{"formula": "Cs4ZnAsP", "sg": "R3m", "xc": "r2SCAN", "calculated band gap [eV]": 1.09}
{"formula": "GaAl6BN8", "sg": "F-43m", "case": "at 1.5 GPa", "xc": "r2SCAN", "remark": "without LO-TO splitting", "highest zone-center phonon [cm⁻¹]": 802}
{"formula": "TiTa2Sb", "sg": "Ama2", "xc": "PET-OMat-S (machine-learned potential)", "shear modulus (Hill average) [GPa]": 55.87, "Young's modulus (Hill average) [GPa]": 149.3, "Poisson's ratio (Hill average)": 0.336, "longitudinal speed of sound in a polycrystal [km/s]": 4.353, "transverse speed of sound in a polycrystal [km/s]": 2.162, "elastic Debye temperature [K]": 273.3}
{"formula": "InGaAl2P4", "sg": "Cm", "case": "-1.5% biaxial strain in the (001) plane", "xc": "HSE06", "calculated smallest direct gap [eV]": 2.494}
{"formula": "LaScPt2Ge2", "sg": "P-3m1", "xc": "PBEsol", "elastic constant C33 [GPa]": 161.0, "elastic constant C44 [GPa]": 47.36, "Drude plasma energy (mean over directions) [eV]": 4.066, "Drude plasma energy (in the basal plane) [eV]": 4.196, "Drude plasma energy (along c) [eV]": 3.791, "resistivity times mean free path, ρλ (mean over directions) [10⁻¹⁶ Ω m²]": 18.55}
{"formula": "δ-AuSn", "case": "+1% uniaxial strain along [0001]", "xc": "HSE12", "remark": "without LO-TO splitting", "highest zone-center phonon [cm⁻¹]": 148}
{"formula": "Ti4CN3", "sg": "Amm2", "xc": "r2SCAN", "density [g/cm³]": 5.100, "mean distance to the nearest neighbour [Å]": 2.141, "lattice constant a [Å]": 2.923, "lattice constant b [Å]": 5.402, "lattice constant c [Å]": 10.12, "mean distance from the Ti site to its 6 nearest neighbours [Å]": 2.162}
{"formula": "K2AlGaTe4", "sg": "I-42m", "xc": "BEEF-vdW", "volume [Å³ per atom]": 34.2}
{"formula": "BaMgAu2V2O8", "sg": "P-3", "xc": "r2SCAN", "calculated band gap [eV]": 1.87}
{"formula": "Hf2PdCu3", "sg": "P4mm", "xc": "PET-OMAD-S (machine-learned potential)", "remark": "without LO-TO splitting", "highest zone-center phonon [cm⁻¹]": 192}
{"formula": "Mg3SSe2", "sg": "Immm", "case": "-1% biaxial strain in the (001) plane", "xc": "WC", "calculated band gap [eV]": 1.91}
{"formula": "tetragonal AGS", "case": "+1.5% uniaxial strain along [001]", "xc": "PBEsol", "lowest optical phonon at the zone centre (negative if imaginary) [cm⁻¹]": 36.50}
{"formula": "NaGaIn2Br6", "sg": "R-3", "xc": "PET-MAD-S 1.6 (machine-learned potential)", "lowest optical phonon at the zone centre (negative if imaginary) [cm⁻¹]": 33.06}
{"formula": "TaV2Ru", "sg": "F-43m", "xc": "PBEsol", "calculated band gap [eV]": 0.00}
{"formula": "wurtzite gallium(III) nitride", "expt.": "volume 11.52 Å³/atom (diffraction)", "xc": "rMS-RPBEl", "volume [Å³ per atom]": 11.6}
{"formula": "CrMoSi4C6", "sg": "P3m1", "xc": "OFR2", "formation energy [eV per atom]": 0.04}